Formula, Space group, System, experiment, Functional, Remark, Result
Ga2O3, P3121, -, "Ga2O3 (α, R-3c): density 6.46 g/cm³", GGA-PBEsol, -, density 4.681 g/cm³; mean distance to the nearest neighbour 1.811 Å; lattice constant a 5.179 Å; lattice constant c 8.589 Å; mean distance from the Ga site to its 3 nearest neighbours 1.838 Å
C4Nb3Ta, C2/m, under 1.5 GPa, -, GGA-PBE, -, volume 11.3 Å³ per atom
Al2As3Ga, Imm2, -, -, PET-OMat-S (machine-learned potential), -, lowest optical phonon at the zone centre (negative if imaginary) 83.43 cm⁻¹
GeSc2Te4, -, ultrathin sheet, -, GGA-PBEsol, without LO-TO splitting, highest zone-center phonon frequency 256 cm⁻¹
AlB3Cr, Cm, -3% biaxial strain parallel to (001), -, GGA-PBEsol, -, lattice constant a 7.092 Å; lattice constant b 2.852 Å; lattice constant c 4.746 Å; density 4.345 g/cm³; mean distance to the nearest neighbour 1.904 Å; shortest distance from Al to its first shell of neighbours 2.174 Å
AlLaO3, Imma, under 1.5 GPa, AlLaO3 (Pm-3m) at ambient pressure: volume 11.11 Å³/atom (diffraction), PET-OMAD-S+D3(BJ) (machine-learned potential), -, volume 10.7 Å³ per atom
marcasite FeTe2, -, -, "formation enthalpy -17.3 kcal/mol (ε, 298 K)", rev-vdW-DF2, -, formation energy -0.22 eV per atom
PbTe2Zn, P-4m2, -, -, DFT-LDA, doubtful: the cell is unstable against strain in DFT, elastic constant C11 50.89 GPa; elastic constant C12 23.78 GPa; elastic constant C13 37.65 GPa; elastic constant C33 67.84 GPa; elastic constant C44 -26.07 GPa
CsP2Sb, Fd-3m, -, -, GGA-PBEsol, without LO-TO splitting, highest zone-center phonon frequency 344 cm⁻¹
PTa, P-6m2, -, -, SCAN, -, density of states within about 0.2 eV of the Fermi level 0.143 states/eV per atom
BIn3N4, Cm, -, -, PET-MAD-S 1.6 (machine-learned potential), -, lowest optical phonon at the zone centre (negative if imaginary) -467.8 cm⁻¹
GaInSe2, -, ultrathin sheet, -, HSE06+D3(BJ), -, calculated smallest direct gap 2.675 eV
Rb2Mn3ZrF12, R-3m, -, -, PBE+U, -, formation energy -3.30 eV per atom
RbBe2BO3F2, R32, on the lattice of KBe2BO3F2, -, GGA-PBEsol, doubtful, hole mass (harmonic mean over directions) 2.496 m_e
Mg2N2Sr, P-3m1, -, -, PBE0@PBE, -, calculated band gap 3.42 eV
wurtzite AsIn, P63mc, -1.5% biaxial strain parallel to (0001), "AsIn (P63mc): highest zone-centre phonon 217.2 cm⁻¹ (nanostructure, 78 K, Raman scattering)", DFT-LDA, without LO-TO splitting, highest zone-center phonon frequency 223 cm⁻¹
Co3NiSi8, C2/m, -, -, GGA-PBEsol, -, formation energy -0.58 eV per atom
AlB3N4, Imm2, at 4 GPa, -, PBE+D3(BJ), doubtful, hole mass (harmonic mean over directions) 1.112 m_e
AlGaNP, Pmm2, -, -, rev-vdW-DF2, doubtful, density of states within about 0.2 eV of the Fermi level 0.037 states/eV per atom
As2Ga5P3, R3m, -, -, GGA-PBE, -, lattice constant a 3.960 Å; lattice constant c 48.51 Å; density 4.471 g/cm³; mean distance to the nearest neighbour 2.407 Å
CoF6K2Ni, P4/mmm, -, -, GGA-PBEsol, "doubtful: a missing or small moment may come from starting with too little spin, or none", formation energy -2.06 eV per atom
Tl2NiPbTe4, I-42m, -, -, GGA-PBEsol, -, volume 28.1 Å³ per atom
Ge2Pb3Sn, P3m1, -, -, GGA-PBE, -, calculated band gap 0.00 eV
CrKO2, C2/m, -2% biaxial strain parallel to (100), -, GGA-PBEsol, -, lattice constant a 5.268 Å; lattice constant b 2.989 Å; lattice constant c 6.030 Å; density 4.474 g/cm³; mean distance to the nearest neighbour 2.141 Å; shortest distance from O to its first shell of neighbours 2.006 Å